Crystal & Symmetry & Case & Functional & Result & experimental value \\
\hline
InTe & Fm-3m & at 1.5 GPa & r2SCAN & cell volume per atom 29.3 Å3/atom & InTe (Fm-3m) at ambient pressure: volume = 29.22 Å³/atom (diffraction) \\
Fe4CoNi15 & P4/mmm & -2% uniaxial strain along [110] & PBEsol & unit-cell parameter a 3.445 Å; c 17.67 Å; mass density 9.212 g cm⁻³; average nearest-neighbor distance 2.411 Å; minimum distance from Ni to its nearest neighbors 2.411 Å; longest Ni–X distance (X = first-shell neighbor) 2.471 Å & - \\
Al$_2$PAs & No. 166 & - & r2SCAN & mass density 2.961 g cm⁻³; average nearest-neighbor distance 2.390 Å; unit-cell parameter a 3.941 Å; c 40.00 Å; ⟨d⟩ from the Al site to its 4 NNs 2.474 Å & - \\
Al$_2$Ga$_2$AgCu$_3$Te$_8$ & No. 5 & - & SevenNet-l3i5 (machine-learned potential) & cell volume per atom 28.9 Å3/atom & - \\
Ag$_2$MgSiTeSe$_3$ & No. 1 & - & PBEsol & energy measured from that of the Cm ordering with an unlike-pair fraction of 67% -13.09 meV per atom & - \\
InPtU & No. 189 & - & BLYP+SOC & DOS within ~0.2 eV of E$_F$ 1.651 states/eV per atom; largest single-site spin moment (m$_{max}$) 1.784 Bohr magnetons; largest absolute orbital contribution to an atom's magnetic moment 2.282 Bohr magnetons & - \\
AlScIn$_2$O$_6$ & No. 12 & - & SCAN & effective mass of electrons 0.32 mₑ & - \\
Hf2VAl & P4/mmm & on the lattice of Hf2VIn & r2SCAN & spin polarization ratio near the Fermi energy -66.73 %; largest single-site spin moment (m$_{max}$) 1.872 Bohr magnetons & - \\